DFT results

HSE06+D3(BJ) gives HgP2 [P6_3/mmc] (at 4 GPa) a volume of 18.7 Å³/atom.
r2SCAN gives W3Ta2Zr [P2/m] a volume of 17.3 Å³/atom.
r2SCAN gives CsBa2O6At [R-3] a computed band gap of 1.84 eV.
PBEsol predicts that ScBr2I [P6_3/mmc] (on the lattice of TlBr2I) has a lowest optical phonon at the zone centre (negative if imaginary) of -133.1 cm⁻¹.
In experiments on Bi2O2Se (I4/mmm), the volume is 18.49 Å³/atom (diffraction). SCAN predicts that Bi2O2Se (bismuth oxyselenide) [I4/mmm] has a volume of 18.5 Å³/atom.
PBEsol gives BaZn2Si [R-3m] a density of states within about 0.2 eV of the Fermi level of 0.597 states/eV per atom, a mean Fermi velocity of 5.067 10⁵ m/s, a shear modulus (Hill average) of 21.33 GPa, a Young's modulus (Hill average) of 55.79 GPa, an elastic constant C11 of 90.52 GPa and an elastic constant C12 of 40.85 GPa.
HSE06 predicts that YZn3As3 [P63/mmc] has a density of 5.593 g/cm³, a mean distance to the nearest neighbour of 2.544 Å, a lattice constant a of 4.129 Å, a lattice constant c of 20.50 Å and a mean distance from the As site to its first shell of neighbours of 2.499 Å.
HISS predicts that LaCaSi2 [Cmcm] has a volume of 24.9 Å³/atom.